Calculated properties

| formula | space group | case | functional | remark | result | experimental value |
|---|---|---|---|---|---|---|
| monoclinic Pb4Cd4Se2Te3S3 | Pm | - | DFT-PBEsol | - | formation enthalpy -0.40 eV atom⁻¹ | - |
| orthorhombic ordered Mn2Ga0.5Al0.5 | Cmmm | - | DFT-r2SCAN | - | V/N 11.3 Å³/atom | - |
| K2PtF6 | P-3m1 | - | DFT-PBEsol | - | formation enthalpy -2.16 eV atom⁻¹ | formation enthalpy -2055 kJ/mol (at 298 K, by solution calorimetry) |
| tetragonal Li4Sr4Bi3Sb | I4mm | uniaxial [100] strain of -0.75% | DFT-r2SCAN | - | theoretical smallest direct gap 1.042 eV | - |
| cubic FrKAlAgCl6 | F-43m | - | DFT-PBEsol | doubtful | mh* (harmonic average over directions) 1.007 mₑ | - |
| orthorhombic MnCo2Ni5 | Cmmm | - | SCAN | - | theoretical VBM–CBM gap 0.00 eV | - |
| monoclinic SiH3F | P2_1/c | - | r²SCAN+D3(BJ) | - | V/N 12.6 Å³/atom | - |
| 15R-ZnS | - | - | DFT-r2SCAN | - | theoretical smallest direct gap 2.732 eV | ZnS (zincblende, F-43m): band gap 3.66 eV (300 K, direct) |